First-principles data

## Mn (P4132)
LDA results
average DOS within approximately ±0.4 eV of the Fermi level: 1.466 states/eV per atom

## TiWO5 (Pmn21)
WC results
enthalpy of formation: -2.56 eV/atom

## orthorhombic tridymite (SiO2) (C2221), +1.5% biaxial strain in the (001) plane
non-SCC DFTB (tight binding) results
atomic volume: 14.3 Å³/atom
measured: unstrained SiO2 (C2221): volume = 15.08 Å³/atom (diffraction)

## monoclinic MgBeS4 (P21/c)
HSE06@PBE results
calculated direct band gap: 3.193 eV

## orthorhombic AgAuClI (Pmm2)
r²SCAN+rVV10 results
calculated energy band gap: 0.41 eV

## Mg2CdZnO4 (P3m1)
PBEsol results
atomic volume: 12.9 Å³/atom

## InGaSeTe (R3m), +1.5% biaxial strain in the (0001) plane
PBE+D3(BJ) results
energy relative to the unstrained structure: 3.031 meV atom⁻¹
direction-averaged in-plane stress σ_ip (positive for tension): 1.113 GPa

## rhombohedral Ge2C3 (R3m), (0001)-plane biaxial strain: -3%, cell clamped out of plane
rVV10 results
energy relative to the unstrained structure: 24.62 meV atom⁻¹
direction-averaged in-plane stress σ_ip (positive for tension): -12.46 GPa

## La5Re3CoO16 (P-1)
PBE+U results
atomic volume: 13.2 Å³/atom
measured: volume = 12.95 Å³/atom (diffraction)

## tetragonal Fe6PtAu (P4/mmm)
PET-OMat-S (machine-learned potential) results
enthalpy of formation: 0.02 eV/atom

## SnGeSb4Se8, 2D slab
HSE03 results
calculated energy band gap: 0.58 eV

## cubic K2AgCoF6 (Fm-3m)
PBE results
net magnetization: 0.35 μB/atom